* K3NaLi2P18 (P1): HSE06 calculated band gap 2.41 eV
* monoclinic Sc4Se3S2 (C2/m): r²SCAN+rVV10 plasma frequency along a 3.32 eV, plasma frequency along b 4.17 eV, plasma frequency along c 3.10 eV, highest plasma frequency of any direction 4.17 eV
* LaBiMgSiO6 (P21): r2SCAN calculated least direct gap 4.17 eV
* CuNiV2O7 (P21/c): r2SCAN bulk modulus 101 GPa
* tetragonal CoNiGa8 intermetallic (I4/mmm): r2SCAN calculated band gap 0.00 eV
* monoclinic lanthanum manganese hafnium oxide La2MnHfO6 (P2_1/c): r²SCAN+U volume 13.7 Å³ per atom
* orthorhombic cesium lithium zirconium sulfide CsLiZrS3 (Cmcm): HSEsol (remark: without LO-TO splitting) highest zone-center phonon 513 cm⁻¹
* monoclinic potassium bismuth oxide KBiO2 (C2/c), (010) face: r²SCAN+rVV10 ionization energy 4.01 eV
* rhombohedral barium yttrium oxide Ba3Y4O9 (R3), (02-27) face: r2SCAN surface energy 1.02 J/m²
* Zr2Mo3Al (P63/mmc), spin-orbit: if heavy: r2SCAN logarithmic mean energy of the phonons that couple in r2SCAN, with any correction for spin-orbit coupling 18.2 meV, London penetration depth without defects in r2SCAN, with any correction for spin-orbit coupling 53 nm, coherence length without defects 182 nm, spread of the superconducting gap over the Fermi surface in r2SCAN, with any correction for spin-orbit coupling 76 %, product of λ and the phonons' mean square energy in r2SCAN, with any correction for spin-orbit coupling 225 meV²
* HgZn3Sb8 (P21), temperature: 600, bands: hse06, carriers: electrons, doping: 19: r²SCAN's bands fitted to HSE06's (with spin-orbit coupling) band gap of the bands used, in HSE06 with spin-orbit coupling 0.91 eV
* Sn16O31 (Fmm2): r2SCAN density 6.85 g/cm³, energy above competing phases 37 meV/atom, cohesive energy 4.80 eV/atom
* cubic lanthanum indium selenide LaInSe2 (Fd-3m): r²SCAN+rVV10 magnetic moment 0.00 μB per atom
* LaAuO2 (R-3m): r²SCANh calculated least direct gap 3.64 eV, calculated band gap with spin-orbit coupling 3.29 eV, density 7.90 g/cm³, energy above competing phases 52 meV/atom
* orthorhombic strontium yttrium oxide (Pnma): r2SCAN magnetic moment 0.00 μB per atom
* orthorhombic tellurium dioxide (Fdd2): HSE06 electronic permittivity 4.10, lowest optical vibration at Γ 68 cm⁻¹, highest vibration at Γ, with the longitudinal shift 806 cm⁻¹; vs measured: TeO2 (alpha, tetragonal paratellurite, P41212): electronic permittivity 5.38 (single crystal, along c, 300 K, FT-IR reflectance)
* hexagonal scandium zirconium vanadium boride ScZrVB6 (P-6m2): r2SCAN shear modulus 233 GPa, Young's modulus 520 GPa
* monoclinic BeB6C (C2/m): r2SCAN bulk modulus 238 GPa
* hexagonal Zr3Ti2Pt3 intermetallic (P6_3/mcm): r2SCAN density 10.76 g/cm³, cohesive energy 6.40 eV/atom, states at Fermi level 0.695 per eV per atom
* cubic magnesium beryllium selenide MgBe3Se4 (P-43m), (110) face: r²SCAN+rVV10 surface energy 0.60 J/m²
* triclinic Nb4TaTi4Li5SiO25 (P1), nonmagnetic calculation: r2SCAN formation energy -2.92 eV per atom
* triclinic AuCuAsP3 (P-1): r²SCAN+rVV10 volume 17.8 Å³ per atom
* 2H-MoS2 (P63/mmc): r²SCAN+D4 formation energy -1.00 eV per atom; vs measured: formation enthalpy -271.8 kJ/mol, or -0.939 eV/atom (molybdenite, 298.15 K)
* tetragonal silicon disulfide (I4_1/acd): r²SCAN+rVV10 change of the mean refractive index with pressure 57.22 10⁻³ per GPa, largest stress-optic coefficient 24.22 per TPa, largest acousto-optic figure of merit for longitudinal sound 45.85 10⁻¹⁵ s³/kg, largest Brillouin figure n⁷p²/ρv 1380 10⁻⁹ m² s/kg
* cubic gadolinium cadmium oxide Gd2CdO4 (Fd-3m), temperature: 300: Boltzmann equation in PET-OMat, on a structure that the potential relaxed and DFT didn't mean width of the phonons, as a share of their frequency, at 300 K by the Boltzmann equation in a learned potential 2.99 %, share of the lattice thermal conductivity that is tunnelling between modes at 300 K by the Boltzmann equation in a learned potential 5.75 %, share of the heat-carrying phonons' scattering that is by four-phonon collisions at 300 K by the Boltzmann equation in a learned potential 7.0 %, free path beyond which half of the heat is carried at 300 K by the Boltzmann equation in a learned potential 41.0 nm
* tetragonal Ga5ZnGe2N8 (P-42m), spin-orbit: if heavy: r2SCAN resistivity at 300 K of a square wire 8 nm wide in r2SCAN, with any correction for spin-orbit coupling 58.3 μΩ cm
* MnP-type nickel monosilicide (Pnma): PBEsol density 6.11 g/cm³, energy above competing phases -41 meV/atom, states at Fermi level 0.25 per eV per atom; vs measured: density 5.86 g/cm³ (B31 (MnP type))
* Mg3MoN4 (P-43m): r2SCAN bulk modulus 134 GPa
* monoclinic Au2SbAsTe2 (P2_1/c), temperature: 600, bands: hse06, carriers: electrons, doping: 19: strained cells' stresses (r²SCAN+rVV10) longitudinal modulus, as AMSET was given it 70 GPa
* monoclinic trititanium pentoxide (Cc): derived from Berry phases for the Born charges (r²SCAN+U) largest principal Born charge of Ti 6.60 e
* orthorhombic Ti4GeN2 (Cmcm): phonons alone in r²SCAN, at 300 K mean free path of electrons at 300 K in r2SCAN 4.5 nm
* MoSCl (F-43m): r²SCAN+rVV10 bulk modulus 70 GPa